Computed values

We ran HSE06 on CrRu2 (space group Pnma) and found that its mean density of states in a window of roughly ±0.4 eV centred on E_F is 0.515 states/eV per atom.
When Mg2RhAl3 (space group P63/mmc) is calculated with PET-OMat-S (machine-learned potential), the VRH shear modulus G is 43.36 GPa, the E_Hill is 112.7 GPa, the C11 is 143.1 GPa, the C12 is 68.07 GPa, the C13 is 62.38 GPa and the C33 is 170.2 GPa.
We ran TM on a neutral Na-on-At antisite (Na_{At}) in Cs2NaLuAt6 (space group Fm-3m) (30-atom cell, from the pure elements) (remark: doubtful: it includes the strain energy of another functional's geometry) and found that its defect formation enthalpy ΔH_f is 3.49 eV.
We ran r2SCAN+D3(BJ) on an atomically thin sheet of PtV2Te6 (space group C2/m) (1 layer) and found that its magnetization M is 0.33 μB per atom.
We ran AM05 on BaSrCa2Zn2N4 (space group Amm2) and found that its calculated energy gap is 0.54 eV.
When As on the S site (As_{S}) (site 2 of 2) in a sheet of Mo3S2Se4 (16.7% As) is calculated with r2SCAN (remark: doubtful), the ionization potential is 5.49 eV.
When S on the O site (S_{O}) (3-fold site) in LiAlSi2O6 (space group C222) (1 in 18) is calculated with HSE06 (remark: doubtful: it includes the strain energy of another functional's geometry), the substitutional energy is 4.14 eV.
We ran PET-OMat-S (machine-learned potential) on a (11-20)-oriented surface of La2NiTiO6 (space group R-3) (11.1 Å film) (remark: not the ground state) and found that its γ_surf is 0.90 J/m^2.
Experiment gives Lu2O3 (I213) a volume of 14.02 Å³/atom (diffraction). When monoclinic lutetia (space group C2/m) is calculated with CHGNet 0.3.0 (machine-learned potential), the V/N is 12.9 Å³/atom.
When Ti2TaMoSi4 (space group Pmm2) is calculated with MGGAC, the mean density of states in a window of roughly ±0.4 eV centred on E_F is 0.475 states/eV per atom.
We ran optPBE-vdW on a (010)-oriented surface of ZrTi4Mn (space group C2/m) (8.9 Å film) and found that its mean density of states in a window of roughly ±0.2 eV centred on E_F is 1.418 states/eV per atom.
We ran r2SCAN on a neutral Sc vacancy (15-fold site) in Sc5As3 (space group P63/mcm) (48-atom cell) and found that its mean density of states in a window of roughly ±0.4 eV centred on E_F is 0.722 states/eV per atom.
In the lab, RbMnCl3 (phase not stated) shows an ordered moment of 3.9 μB (for Mn, 4.2 K, from (100)+(003)+(101) magnetic lines, neutron diffraction). We ran PBEsol+SOC on RbMnCl3 (space group P4/mbm) (remark: not the ground state) and found that its maximum spin magnetic moment on a single atom is 4.456 μ_B and its magnitude of the largest atomic orbital magnetic moment is 0.002 μ_B.
When a neutral Nb monovacancy (V_{Nb}) (site 3 of 3) in Nb7Rh (space group R-3m) (32-atom cell, Rh-rich) is calculated with r2SCAN+SOC (remark: doubtful: it includes the strain energy of another functional's geometry), the defect formation enthalpy ΔH_f is 3.24 eV.
We ran SCAN+rVV10 on a (100)-oriented surface of Sr2Pd (space group I4/mcm) (11.1 Å film) and found that its mean density of states in a window of roughly ±0.2 eV centred on E_F is 0.508 states/eV per atom.
We ran r2SCAN on Br substituting for S in Be3ZnS2Se2 (space group Cmm2) (1 in 8) (remark: doubtful: the k-mesh, or the interpolation on it, may be too coarse) and found that its doped-site bond distance d_avg, averaged over the 4 nearest neighbours is 2.534 angstrom.
When CaSnTeO6 (space group P312) is calculated with PBEsol, the electron band mass is 0.41 mₑ.
When FeRhPd (space group P4/nmm) is calculated with PET-OMat-S (machine-learned potential), the bulk modulus is 273 GPa.
When Mn on the vanadium site (Mn_{V}) in VTa4NbC6 (space group P3m1) (1 in 4) is calculated with r2SCAN+rVV10, the mean density of states in a window of roughly ±0.4 eV centred on E_F is 0.343 states/eV per atom, the near-E_F spin polarization is 7.24 %, the M_tot per cell is 4.848 μ_B and the maximum spin magnetic moment on a single atom is 2.840 μ_B.
When the (100) surface of Ca2CuFeO3S (space group P4/nmm) (7.5 Å film) is calculated with r2SCAN, the conduction band minimum below the vacuum level is 3.77 eV.
We ran r2SCAN+SOC on Ba4Ru4AsP3 (space group I4mm) and found that its V/N is 27.9 Å³/atom.
We ran PET-OMat-S (machine-learned potential) on SnSiGe2C4 (space group I212121) and found that its enthalpy of formation is 0.35 eV atom⁻¹.
We ran PBEsol on a (010)-oriented surface of Sr5CaO6 (space group C2/m) (10.8 Å film) and found that its calculated energy gap is 1.93 eV.
We ran WC on CoPtSn8 (space group C222) and found that its calculated energy gap is 0.00 eV.
When a neutral Ir monovacancy (V_{Ir}) in ZrIr2Zn (space group Fm-3m) (32-atom cell, from the pure elements) is calculated with PBEsol, the defect formation enthalpy ΔH_f is 1.39 eV.
When Ba2Cu3BiO6 (space group P4/mmm) is calculated with r2SCAN, the mean density of states in a window of roughly ±0.4 eV centred on E_F is 0.441 states/eV per atom.
We ran PET-OMAD-S (machine-learned potential) on neutral B at an interstitial site (B_{i}) in Pd5In (space group R32) (24-atom cell, Pd-rich) and found that its defect formation enthalpy ΔH_f is -0.14 eV.
We ran PBEsol on the (10-10) surface of TiRuP (space group P-62m) (16.1 Å film) and found that its γ_surf is 2.65 J/m^2.
When Mo2PtC (space group P-3m1) is calculated with PET-OMAD-S (machine-learned potential), the enthalpy of formation is -0.19 eV atom⁻¹.
We ran r2SCAN on Sr2Ag2Ge (space group C2/c) and found that its V/N is 25.8 Å³/atom.
When the (010) surface of PtNi2 (space group C2/m) (5.5 Å film) is calculated with HSE06, the calculated energy gap is 0.00 eV.
When a neutral Ga-on-As antisite (Ga_{As}) (site 2 of 4) in In7GaP2As6 (space group Pmm2) (32-atom cell, from the pure elements) is calculated with PBEsol (remark: doubtful), the defect formation enthalpy ΔH_f is 1.74 eV.